Calculated properties

formula; space group; case; experimental value; theory; remark; result
K2PtTe2; C2/m, #12; tellurium-site chlorine (ClTe), 1 in 14; -; PET-OMat-S (machine-learned potential); -; substitution energy -0.2 eV
Au12AgZn3; P4/mmm, #123; neutral gold vacancy (VAu) (site 4 of 5), 32-atom cell; -; r²SCAN; -; density of states within about 0.4 eV of the Fermi level 0.276 states/eV per atom
IrAg2NiAl4; Fmm2, #42; -; -; vdW-DF2; -; density of states within about 0.4 eV of the Fermi level 0.273 states/eV per atom
Ti4MoBi; C2/m; Pb substituting for Bi, 1 in 6; -; vdW-DF3-opt2; -; density of states within about 0.4 eV of the Fermi level 0.923 states/eV per atom
CaBi2O6; P-31m, #162; neutral helium interstitial defect (He_i), 27-atom cell, from the pure elements; -; LAK; doubtful: it includes the strain energy of another functional's geometry; formation energy 0.7 eV
TiS3; P21/m, #11; -; optical gap 1.07 eV (at an unstated temperature, from the photocurrent's spectrum, on interconnected ribbons); r2SCAN+D3(BJ); -; "calculated widest gap near the Fermi level 0.514 eV; calculated gap between filled and empty levels 0.514 eV"
YbCd; Pm-3m; Pb substituting for Cd, 1 in 16; -; r2SCAN+rVV10; -; density of states within about 0.4 eV of the Fermi level 5.503 states/eV per atom
PbMn2Cl6; P-31m; (11-20) surface, 12.9 Å film; -; EV93; -; net magnetic moment 1.1 μB/atom